With PBE0@PBE, we obtain for rock-salt RbBr (space group Fm-3m) (+1% biaxial strain in the (001) plane) a computed direct gap E_g,dir of 6.201 eV. In experiments on unstrained RbBr (Fm-3m), the band gap is 7.7 eV (single crystal). Calculations on 1T-TiS2 (space group P-3m1) (+1% biaxial strain in the (0001) plane) with rev-vdW-DF2 yield a volume per atom of 19 Å³ per atom. Experimentally, unstrained TiS2 (P-3m1) has a volume of 18.96 Å³/atom (diffraction). Calculations on CaVAsO₆ (space group Cm) ((001)-plane biaxial strain: +1%) with LDA (remark: doubtful) yield a m_e* of 4.47 mₑ. Calculations on In₂O (space group Pn3̄m) with LDA yield a density of states N(E) averaged over approximately E_F ± 0.2 eV of 0.525 states/eV per atom. With PBE, we obtain for L10 NiFe (space group P4/mmm) (at 10 GPa) a volume per atom of 11 Å³ per atom. Measurements on NiFe (P4/mmm) at ambient pressure find a volume of 11.49 Å³/atom (diffraction). Calculations on Zr₄GeO₁₀ (space group R3̄m) with SevenNet-l3i5 (machine-learned potential) yield a volume per atom of 11 Å³ per atom. Calculations on In₃PAs₂ (space group Imm2) with LDA yield a θ_D from elastic constants of 260.0 K. With PET-OMat-S (machine-learned potential), we obtain for zinc-blende CdSe (space group F-43m) (+3% uniaxial strain along [001]) a volume per atom of 30 Å³ per atom. Experiment gives unstrained CdSe (P63mc) a volume of 28.05 Å³/atom (diffraction). With PBE, we obtain for MoAs (space group I41md) a volume per atom of 17 Å³ per atom. With PET-OMAD-S (machine-learned potential), we obtain for PbSnF₄ (space group C222₁) (+2% biaxial strain parallel to (010), zero out-of-plane strain) a strain energy of 3.531 meV/atom and a ⟨σ_∥⟩ (tension positive) of 1.530 GPa. With PBE, we obtain for PbGe₃ (space group P4̄m2) a density of states N(E) averaged over approximately E_F ± 0.2 eV of 0.144 states/eV per atom, a Voigt–Reuss–Hill shear modulus of 24.97 GPa, an aggregate Young's modulus Y (VRH) of 63.02 GPa, a C11 of 79.53 GPa, a C12 of 21.14 GPa and a C13 of 31.91 GPa. With r2SCAN, we obtain for Ti₂CN (space group Pmm2) (ε_[010] = -0.8%, uniaxial) a volume per atom of 10 Å³ per atom. Calculations on MgZn₇O₈ (space group P3m1) ((0001)-plane biaxial strain: -2%) with PET-OMAD-S (machine-learned potential) yield a volume per atom of 12 Å³ per atom. With GFN1-xTB (tight binding), we obtain for Si₇C (space group P3m1) (ε_[112̄0] = +0.8%, uniaxial) a total DOS at the Fermi energy of 0.027 states/eV per atom, a strain energy of 0.034 meV/atom and a longitudinal stress in uniaxial tension (+) or compression (−) of 0.389 GPa. Calculations on a free-standing 2D crystal of In₃GaSe₃S (isotropic in-plane strain of +0.75%) with r2SCAN yield a min. optical phonon freq. at Γ (imag. as negative) of 43.95 1/cm. Calculations on Pd₃PtSe₄S₄ (space group P1̄) with PBEsol yield an a-axis length of 5.558 angstrom, a cell length b of 5.684 angstrom, a lattice parameter c of 7.677 angstrom, a ρ_calc of 6.566 g cm⁻³, an average nearest-neighbor distance of 2.291 angstrom and a shortest S nearest-neighbour distance of 2.109 angstrom. Calculations on InGaAlP₃ (space group Imm2) with SevenNet-0 (machine-learned potential) yield a min. optical phonon freq. at Γ (imag. as negative) of 75.38 1/cm. With PBEsol, we obtain for MnFeCo₂Ni₄ (space group Pmm2) ((001)-plane biaxial strain: +0.75%) an a-axis length of 3.503 angstrom, a cell length b of 3.517 angstrom, a lattice parameter c of 6.933 angstrom, a ρ_calc of 9.008 g cm⁻³, an average nearest-neighbor distance of 2.451 angstrom and a shortest Ni nearest-neighbour distance of 2.434 angstrom. Calculations on La₂ZnSiO₆ (space group P4/mmm) with PBEsol yield a min. optical phonon freq. at Γ (imag. as negative) of -122.9 1/cm. Calculations on PdAuSn8 (space group C222) with PBEsol yield a volume per atom of 24 Å³ per atom. With PBEsol+D3(BJ), we obtain for CuSnO₂ (space group P4/nmm) a density of states N(E) averaged over approximately E_F ± 0.2 eV of 0.396 states/eV per atom. Calculations on Cs₄CdAsP (space group R3m) with PBEsol (remark: doubtful) yield a mean electronic dielectric constant ε_∞ of 5.511 and a polarization-averaged long-wavelength refractive index of 2.348. With PBEsol, we obtain for NbVC2 (space group R-3m) a volume per atom of 10 Å³ per atom. With MACE-MPA-0 (machine-learned potential), we obtain for Ta3Ge2Si4 (space group Fmm2) a bulk modulus K of 164 GPa.